compound & symmetry & case & functional & result & lab value \\
\hline
InCa2O3F & P4/nmm & - & HISS & conduction-band effective mass 0.42 m0 & - \\
Al2NP & P3m1 & ε_biax = -1% in the (0001) plane & PBEsol & strain energy per atom 2.061 meV per atom; mean in-plane normal stress in the tension-positive convention -2.188 GPa & - \\
L12 ZrPt3 & Pm-3m & - & optB88-vdW & lowest Γ-point phonon frequency excluding acoustic modes (imaginary reported as negative) 106.2 cm-1 & - \\
P & Amm2 & -2% biaxial strain in the (001) plane & revPBE0 & theoretical smallest valence-to-conduction band gap at the same k-point 2.398 eV & unstrained P (orthorhombic layered black phosphorus, Cmce): band gap = 0.3 eV (electrical measurements) \\